Calculated properties

When KYLuF7 (Amm2) is calculated with PET-MAD-S 1.6+D3(BJ) (machine-learned potential) (remark: without LO-TO splitting), the highest zone-center phonon frequency is 526 cm⁻¹.
We ran PBEsol on Na$_2$SrSbF (P4/mmm, No. 123) (remark: without LO-TO splitting) and found that its highest zone-center phonon frequency is 220 cm⁻¹.
When ceria (CeO$_2$) (+4.5% shear deformation between [001] and [110]) is calculated with PBEsol+D4 (remark: without LO-TO splitting), the highest zone-center phonon frequency is 442 cm⁻¹. As measured, unstrained CeO2 (fluorite, Fm-3m) has a highest zone-centre phonon of 465 cm⁻¹.
When the Ta-Au-Al compound TaAu$_6$Al (P4/mmm, No. 123) (keeping the TaPt$_6$Al lattice) is calculated with PBEsol (remark: without LO-TO splitting), the highest zone-center phonon frequency is 262 cm⁻¹.